Simulation summary

1. OS₂Y₂ in P2₁/c: Boltzmann equation in r²SCAN ratio of coherence conductivity κ_c to total lattice thermal conductivity κ_L at room temperature (BTE with the r2SCAN functional) 7.90 %, ratio of maximum to minimum directional lattice thermal conductivity at room temperature from the Boltzmann transport equation with the r2SCAN functional 1.36, smallest principal value of the lattice thermal conductivity tensor at room temperature from the Boltzmann transport equation with r²SCAN 3.35 W/mK, mean relative phonon linewidth at room temperature (r2SCAN) 1.4 %, directionally averaged lattice thermal conductivity κ_L at room temperature from the r2SCAN phonon BTE 3.94 W/mK
2. MgHg₄S₅ (magnesium mercury sulfide) in I-4m2: r²SCAN+rVV10 mass per unit volume 6.57 g/cm3, energy relative to competing phases 50 meV per atom, atomization energy per atom 2.50 eV/atom
3. TiSnO4 in Cmm2: G₀W₀@r²SCAN G₀W₀ conduction-band complexity factor 0.9, G0W0 electron effective mass along the lightest direction 0.69 mₑ, maximum eigenvalue of the G0W0 electron effective mass tensor 0.87 mₑ, assured n-type complexity factor calculated with G0W0 0.9, assured G0W0 electron DOS effective mass 0.71 mₑ
4. ilmenite-type NaNbO3 in R-3: HSE calculated minimum direct band gap 5.60 eV, bandgap calculated with spin–orbit coupling (SOC) 5.60 eV [lab value: NaNbO3 (Pbcm): smallest direct gap = 4.45 eV (295 K, spectroscopic ellipsometry); NaNbO3 (perovskite, Pbcm): band gap = 3.3 eV]
5. kotulskite (PdTe) in P63/mmc, (10-11) surface: GGA-PBEsol E_vac − E_F 4.69 eV
6. Ba2MnTe3 in Pnma, temperature: 500, grain: 50: r²SCAN (remark: without scattering by spins) max. principal κ_L (500 K, BTE, r2SCAN) 0.99 W/mK, Tr(κ_L)/3 of the isotopically pure material at 500 K (BTE, r2SCAN functional) 0.73 W/mK, aa component of the lattice thermal conductivity tensor at 500 K (BTE with r2SCAN force constants) 0.61 W/mK, r2SCAN lattice thermal conductivity κ_L in the b direction at 500 K from the phonon Boltzmann equation 0.99 W/mK, c-axis phonon thermal conductivity κ_ph at T = 500 K (Boltzmann transport equation, r²SCAN meta-GGA) 0.59 W/mK
7. Na₃Mn₄Te₆ (sodium manganese telluride) in C2/m: Meep, on r²SCAN contrast for dense lines and spaces on the mask 97.2 %, mask-induced best-focus difference between two pitches 5.3 nm
8. spinel MgO₄Rh₂ in Fd-3m, temperature: 300: r²SCAN+U largest principal value of the r2SCAN+U BTE lattice thermal conductivity tensor at room temperature 55.97 W/mK, directionally averaged isotopically pure lattice thermal conductivity κ_lat at room temperature from the Boltzmann transport equation with r²SCAN+U 56.26 W/mK, four-phonon contribution to the total scattering rate of heat-carrying phonons at room temperature (BTE, r2SCAN+U) 2.6 %, mean free path at which the normalized cumulative κ_ph reaches 0.5 at room temperature in r²SCAN+U BTE calculations 205.8 nm, κ_L along a at room temperature (BTE, r2SCAN+U) 55.97 W/mK, κ_lat,b (300 K, BTE, r²SCAN+U) 55.97 W/mK
9. Cu₆TaNbTe₈ (copper tantalum niobium telluride) in P-4m2: r²SCAN volume 26.5 Å³/atom
10. Sr₄SnN₄ (strontium tin nitride) in P-1: r²SCAN calculated energy band gap 1.07 eV
11. SrCu3Ru4O12 in Im-3: r²SCAN E_f -1.28 eV/atom
12. PdSnS (palladium tin sulfide) in P2₁3, (100)-oriented surface: r²SCAN ionization energy 5.13 eV
13. BaSi4O9 in P-6c2: r²SCAN, averaged at 300 K, over all directions mean hole effective mass m_h* 2.56 mₑ
14. LiZr2Rh3 in P-3m1: phonons alone in r²SCAN, at 300 K electronic mean free path ℓ at room temperature from r²SCAN, with any spin–orbit coupling correction included 17.7 nm, intrinsic (phonon-limited) resistivity ρ_e-ph at room temperature (r²SCAN plus SOC correction, if any) 10.41 μΩ cm
15. Sc-Pt compound Sc₃Pt₂ in I4/mmm: r²SCAN+rVV10 transport spin polarisation P_t (negative for minority spin) 0.00 %, √⟨v_F²⟩ 5.86 10⁵ m/s, smallest principal plasma frequency 3.86 eV, product of bulk resistivity and electron mean free path 12.0 10⁻¹⁶ Ω m², minimum ρλ over the transport axes 10.2 10⁻¹⁶ Ω m², ρ × λ (worst-case axis) 18.2 10⁻¹⁶ Ω m²
16. CaTa₄VO₁₂ (calcium tantalum vanadium oxide) in P1: r²SCAN+U volume 12.7 Å³/atom
17. Be₂P₄SiSn in I-4: perturbation theory (r²SCAN) clamped-ion permittivity ε_∞ used for AMSET transport calculations 9.3
18. Y₄GaN₃ (yttrium gallium nitride) in P6₃/mmc: r²SCAN, from the optical spectrum intraband plasma energy ħω_p 3.47 eV
19. Sc-Fe-Co compound Sc₂Fe₃Co in R-3m: r²SCAN maximum local magnetic moment 2.62 μ_B, net magnetization 0.91 T, absolute value of the spin polarization at E_F 19 %, min(E_non-FM) − E_FM 202 meV per magnetic atom
20. Ac-Pd-Bi compound AcPd₂Bi₂ in P2₁/m: the bands' velocities (r²SCAN, with PBEsol's spin-orbit correction) r2SCAN plasma frequency 2.95 eV
21. cubic Laves phase Cr₂Ti: r²SCAN+rVV10 volume 13.1 Å³/atom [lab value: Cr2Ti (P63/mmc): volume = 14.05 Å³/atom (diffraction)]
22. Mg2PN3 in Cmc21: HSE total magnetic moment per atom 0.00 Bohr magnetons per atom
23. BiIn₂Te₃ (bismuth indium telluride) in Immm: r²SCAN+rVV10 plasma frequency along the a axis 3.95 eV, unscreened plasma frequency along b 4.78 eV, ħω_p,c 4.12 eV, free-carrier plasma frequency along the direction where it is highest 4.78 eV
24. Cu₂MgS₂Se₂Si in Pmn2₁: r²SCAN mass per unit volume 4.12 g/cm3, energy relative to competing phases 27 meV per atom, atomization energy per atom 3.88 eV/atom